RuMnO4 (Cmmm) was studied in PBE (remark: doubtful), where its theoretical band gap equals 0.0 eV.
Within PBE, the (0001) 4H-Ag surface (P6₃/mmc) (4.8 Å slab) is found to have a mean distance to the nearest neighbour of 2.911 Å, a distance between the film's outermost nuclei of 2.374 Å and a shortest distance between two atoms of 2.911 Å.
ordered PtS₀.₄Se₁.₆ (P1) was studied in rVV10, where its lattice constant a equals 3.783 Å, its lattice constant b equals 5.146 Å and its lattice constant c equals 16.49 Å.
Within r2SCAN, a neutral Ba vacancy defect in ZnBaAsF (P4/nmm) (32-atom supercell) is found to have a theoretical widest gap near the Fermi level of 0.693 eV and a theoretical gap between filled and empty levels of 0.000 eV.
Within PBE0@PBE, the (010) ordered Mg₀.₅Zn₀.₅O surface (Cm) (4.9 Å slab) is found to have a theoretical smallest direct gap of 4.671 eV. Experimentally, Mg0.5Zn0.5O (alloy, P63mc) has a band gap of 4.5 eV (film).
Within PBEsol+D3(BJ), a neutral In vacancy defect (site 2 of 2) in a sheet of In₂BiSbTe₆ (20-atom supercell) (remark: doubtful) is found to have a work function of 4.6 eV.
NiCo₂Al₆ (P-31m) was studied in PBEsol, where its net moment equals 0.1 μB per atom.
Within PBEsol+D3(BJ), orthorhombic InLiSe₂ (remark: doubtful: it includes the strain energy of another functional's geometry) is found to have an energy of formation of -0.8 eV per atom.
Within PBE, a neutral Sb vacancy in In2Al2As3Sb (R3m) (32-atom cell, from the pure elements) (remark: doubtful: it includes the strain energy of another functional's geometry) is found to have a defect formation energy of 0.8 eV.
A two-dimensional (2D) nanosheet of 1T-TaS₂ (P-3m1) (5 layers thick) was studied in LDA (VWN), where its density of states within about 0.2 eV of the Fermi level equals 0.537 states/eV per atom.
Within PBE+D3(BJ), the (10-10) surface of wurtzite AlAs (P63mc) (7.0 Å film) is found to have a theoretical smallest direct gap of 1.696 eV. When bulk AlAs (F-43m) is measured, the smallest direct gap is 3.1 eV (0 K, at zone centre).
Within PBEsol, a neutral Si-on-Au antisite in AuCoSi₂ (Pmn2₁) (32-atom supercell, referenced to the pure elements) is found to have a defect formation energy of 0.5 eV.
the (100) Al₂NiTa surface (I-4m2) (5.6 Å slab) was studied in EAM (force field), where its surface energy equals 1.3 J/m².
Within HSE06@PBE, the (001) orthorhombic perovskite MgGeO₃ surface (7.4 Å slab) is found to have a theoretical smallest direct gap of 3.460 eV. In experiments on bulk MgGeO3 (Pbca), the optical gap is 5.68 eV (polycrystal, 295 K, diffuse reflectance).
The (010) surface of Hf4ZrN5 (Immm) (9.1 Å film) was studied in r2SCAN, where its density of states within about 0.2 eV of the Fermi level equals 0.410 states/eV per atom.
Within PET-MAD-S 1.6 (machine-learned potential), TiZrHfN₃ (Imm2) is found to have a shear modulus (Hill average) of 136.3 GPa, a Young's modulus (Hill average) of 340.0 GPa, a Poisson's ratio (Hill average) of 0.247, a longitudinal speed of sound in a polycrystal of 6.753 km/s, a transverse speed of sound in a polycrystal of 3.914 km/s and an elastic Debye temperature of 578.3 K.